corundum-type Ga2O3
functional: r²SCAN+rVV10
formation energy per atom: -2.14 eV/atom
measured: Ga2O3 (C2/m): formation enthalpy = -2.258 eV/atom (298 K, Kubaschewski thermochemical tables)

Ni9HfTi8 (P31m, #157)
functional: WC
remark: doubtful: it includes the strain energy of another functional's geometry
formation energy per atom: -0.37 eV/atom

Y8C3NSe4 (R-3m), Cl substituting for Se (site 1 of 2), 1 in 8
functional: GGA-PBEsol
energy of substitution: -0.08 eV

Zr3GeO8 (I-42m), Ca substituting for Zr (8-fold site), 1 in 6
functional: MS1
net spin magnetic moment per cell: 1.999 Bohr magnetons
maximum local spin moment: 0.239 Bohr magnetons

Y3PSb2 (I4/mmm, #139)
functional: HSE
density of states within about 0.2 eV of the Fermi energy: 0.081 states/eV per atom

L10 VPt
functional: r²SCAN
formation energy per atom: -0.62 eV/atom

MoIr3Al2 (P4/mmm, #123), (110) slab, 10.2 Å thick film
functional: HSE
density of states within about 0.2 eV of the Fermi energy: 0.424 states/eV per atom

SrPbH6 (R-3, #148)
functional: DFT-LDA
density of states within about 0.4 eV of the Fermi energy: 0.113 states/eV per atom

Ag2TlAsS4 (I222, #23), (010) slab, 10.1 Å thick film
functional: WC
ionization potential (IP): 5.19 eV

CdIn2Se4 (I-42m)
functional: r²SCAN
a-axis length: 5.832 Å
lattice constant c: 24.07 Å

In2Al3N5 (C2, #5), (100) slab, 7.3 Å thick film
functional: HISS
calculated smallest valence-to-conduction band gap at the same k-point: 2.084 eV

Pd5Ag2Bi (C2/m, #12), neutral Bi antisite on the Ag site, 32-atom supercell
functional: r²SCAN
density of states within about 0.4 eV of the Fermi energy: 0.407 states/eV per atom

Ga5Al2Sb7 (R3m, #160), neutral Al antisite on the Sb site (site 6 of 7), relative to the pure elements, supercell of 42 atoms
functional: PBEsol+D3(BJ)
remark: doubtful: it includes the strain energy of another functional's geometry
formation energy: 1.84 eV

CsCuCdSe2 (Cmme, #67)
functional: evGW0@r²SCAN
calculated bandgap energy: 3.06 eV

Ta2O5 (Cmmm, #65), Re at the Ta position, site fraction 1/8
functional: GGA-PBEsol
remark: doubtful: the moment doesn't fit the electron count, so bands are partly filled on this k-mesh
net spin magnetic moment per cell: 1.33 Bohr magnetons
maximum local spin moment: 0.599 Bohr magnetons

MgCd3Zn2S6, slab cut parallel to the (10-10) plane, ~12 Å thick ({11-20} of the parent hexagonal lattice)
functional: TM
ionization potential (IP): 6.20 eV

wurtzite-stannite Cu2HgSiS4, Au at the Hg position, site fraction 1/4
functional: r²SCAN
a-axis length: 7.580 Å
unit-cell parameter b: 6.417 Å
lattice constant c: 6.266 Å
average distance from the dopant site to its 4 nearest neighbors: 2.510 Å
volume change per atom: -0.793 %

K3H2GeNO3 (P-1, #2), Sb at the Ge position, site fraction 1/4
functional: r²SCAN+D3(BJ)
net spin magnetic moment per cell: 1 Bohr magnetons
maximum local spin moment: 0.214 Bohr magnetons

K2NaLi3Ni2O4 (C222, #21)
functional: LDA+U
maximum local spin moment: 0.942 Bohr magnetons

Hf2Zr2S5Te3 (Pm, #6), ultrathin sheet, 3-layer slab
functional: SCAN+rVV10
remark: doubtful
work function φ: 5.15 eV

Ta3Pd (Pm-3n)
functional: OFR2
density of states within about 0.4 eV of the Fermi energy: 1.002 states/eV per atom

BeHg4Te5, (010) film, about 9 Å thick (on the ordered crystal's own axes)
functional: GGA-PBEsol
a-axis length: 10.95 Å
unit-cell parameter b: 14.77 Å
average distance from each atom to its closest neighbor: 2.622 Å
out-of-plane distance between the outermost atoms: 7.380 Å

TlSe-type InGaSe2, neutral In vacancy defect, relative to the pure elements, supercell of 32 atoms
functional: GGA-PBEsol
remark: doubtful: a reported test of magnetic order or of stability may not show what is said of it
formation energy: 0.88 eV

Ag2Al (P-62m, #189), neutral Al vacancy defect (site 1 of 2), 27-atom supercell
functional: r²SCAN+SOC
remark: doubtful
density of states within about 0.4 eV of the Fermi energy: 0.199 states/eV per atom